crystal; symmetry; system; theory; remark; volume [Å3/atom]; experiment
Sc2GaN3; #164; -1.5% biaxial strain parallel to (0001); MACE-MPA-0 (machine-learned potential); -; 10.6; -
WO3; #113; -; r²SCAN; -; 13.9; WO3 (P21/c): volume 13.22 Å³/atom (diffraction)
V2Ir3Cu3; P-4m2; -; PBEsol; -; 12.8; -
cinnabar-type CdTe; #154; -; CHGNet 0.3.0+D3(BJ) (machine-learned potential); doubtful: it relaxed to a cell whose proportions differ from the given one's by over 8%; 30.9; CdTe (F-43m): volume 34.01 Å³/atom (diffraction)
ordered In0.25Ga0.25Al0.5As0.25Sb0.75; #6; under uniaxial strain of -1% in the [010] direction; PBEsol; -; 28.5; -
ordered Zr0.2Ti0.8N; #166; +1.6% biaxial strain parallel to (10-10); PBE; -; 10.3; -
ordered Si0.5Ge0.5; #156; -; GFN1-xTB (tight binding); -; 23.1; -
TiSiGe; #12; +2.4% biaxial strain parallel to (001); PET-OMat-S (machine-learned potential); -; 15.8; -
PdAs2; #139; +2.4% biaxial strain parallel to (001); vdW-DF-cx; -; 18.0; unstrained PdAs2 (Pa-3): volume 17.87 Å³/atom (diffraction)
BaCrSb2; #139; under uniaxial strain of +0.75% in the [001] direction; PET-OMat-S (machine-learned potential); -; 31.3; -
Ti2CuAl; P4/mmm; -1% biaxial strain in the (001) plane; PBEsol; -; 14.7; -
CePd2Si2; #139; -2.4% biaxial strain parallel to (001); PBEsol; -; 16.7; -
Fe3Co2Ni7; #38; under uniaxial strain of -1% in the [001] direction; PBEsol; -; 10.5; -
SrCdH4; Cmc21; at 2 GPa; r2SCAN+D3(BJ); -; 12.2; -
MoSe3; #221; -; r²SCAN; -; 29.8; -
ordered Ta0.5Nb0.5N; #44; -; PET-OMat-S (machine-learned potential); -; 11.0; -
AlIn2Ga3N6; #8; -; LDA; -; 12.3; -
CuCd4As3; #187; at p = 2 GPa; PET-OMat-S (machine-learned potential); -; 21.9; -
Ni2PtPd; C2/m; -2% biaxial strain in the (001) plane; SevenNet-0 (machine-learned potential); -; 13.3; -
InAs; -; -1.6% biaxial strain parallel to (001); PET-OMAD-S+D3(BJ) (machine-learned potential); -; 27.0; unstrained InAs (F-43m): volume 27.79 Å³/atom (diffraction)
2H-WSe2; -; under uniaxial strain of +1% in the [1-100] direction; SevenNet-l3i5+D3(BJ) (machine-learned potential); -; 20.1; unstrained WSe2 (P63/mmc): volume 20.15 Å³/atom (diffraction)
Li2SeO3; #9; -; MACE-MPA-0 (machine-learned potential); -; 12.1; -
HfMoN2; #164; +1.6% biaxial strain parallel to (11-20); PBE; -; 11.2; -
LiMo3O4; Cmmm; at 20 GPa; LDA; -; 8.6; -